Computed values

| compound | space group | case | theory | remark | result | experimental value |
|---|---|---|---|---|---|---|
| Sr4CoNi3Ga8 | Cm | - | r²SCAN | - | volume 20.0 Å³ per atom | - |
| FeNi3 | I4/mmm | - | PBEsol | - | volume 10.6 Å³ per atom | FeNi3 (Pm-3m): volume = 11.14 Å³/atom (diffraction) |
| Al2As5In4N | P3m1 | under 3 GPa pressure | HSE06 | - | computed band gap 0.00 eV | - |
| ordered Mg0.25Cd0.75S0.5Te0.25Se0.25 | Pm | keeping the MgZn3S2TeSe lattice | PBEsol | - | mean electron effective mass 0.15 electron masses | - |
| Au2CdGeS3Se | Cm | - | HSE06 | - | mean distance from the Au site to its 4 nearest neighbours 2.697 Å | - |
| Nb2ReSe8W | Pmm2 | - | r²SCAN | - | net magnetic moment 0.14 μB per atom | - |
| Hf2Se4Te2Zr | P-3m1 | biaxially strained by +1.5% in the (0001) plane | r2SCAN+D3(BJ) | - | strain normal to the (0001) plane -0.805 % | - |
| cubic AlLaO3 | - | - | RS-DDH | doubtful: the result may have an error that comes from the set-up or the analysis | median energy of the optical transitions 11.02 eV | - |
| SnZrSSe3 | P21/m | - | HSE06+D3 | - | computed smallest direct gap 1.614 eV | - |
| Fe6NiPt | Fm-3m | biaxially strained by +1.5% in the (110) plane | EAM (force field) | - | volume 11.6 Å³ per atom | - |
| MgTe2Ti | P6_3/mmc | - | mBEEF | doubtful: the gap is so narrow that the bands may be crossed or inverted | computed smallest direct gap 0.240 eV | - |
| CuNiY | Pmma | - | LDA | - | formation energy -0.31 eV per atom | - |
| NiO6Y2Zn | R-3 | - | PBEsol | - | volume 10.6 Å³ per atom | - |
| Au2CTa2 | R-3m | - | MACE-MPA-0 (machine-learned potential) | - | bulk modulus 149 GPa | - |
| MnFeIr2Co2In2 | I222 | - | r²SCAN | - | formation energy -0.12 eV per atom | - |
| CrIr6Mo | P4/mmm | - | r²SCAN | - | formation energy -0.30 eV per atom | - |
| Fe2In3Mn | Cmmm | - | PET-OMat-S (machine-learned potential) | - | volume 17.1 Å³ per atom | - |
| Ag3K2LiO8V2 | P-4 | biaxially strained by +1% in the (001) plane | HSE06 | - | computed smallest direct gap 3.098 eV | - |
| CoMoTiW | Imm2 | keeping the TiNbMoCo lattice | r²SCAN | - | net magnetic moment 0.40 μB per atom | - |
| CoMoO6Y2 | R-3 | - | PBEsol | not the ground state | elastic constant C11 234.3 GPa; elastic constant C12 216.7 GPa; elastic constant C13 117.4 GPa; elastic constant C33 184.7 GPa; elastic constant C44 30.08 GPa | - |
| IrNiSi | P4/nmm | - | r²SCAN | - | density of states within about 0.2 eV of the Fermi level 0.769 states/eV per atom | - |
| As2Te | P-3m1 | [1-100] axis strained uniaxially by +1.5% | rev-vdW-DF2 | - | energy relative to the unstrained cell 1.165 meV/atom; uniaxial stress, positive in tension 1.075 GPa | - |
| C14H10 | P2_1 | - | HSE06+D3(BJ) | - | lowest optical phonon at the zone centre (negative if imaginary) 31.85 cm⁻¹ | - |
| Co3Si | Pm-3m | spins ferromagnetic | optB86b-vdW | - | density of states within about 0.4 eV of the Fermi level 1.523 states/eV per atom; spin polarisation near the Fermi level -22.96 %; largest spin moment on one atom 0.329 μB | - |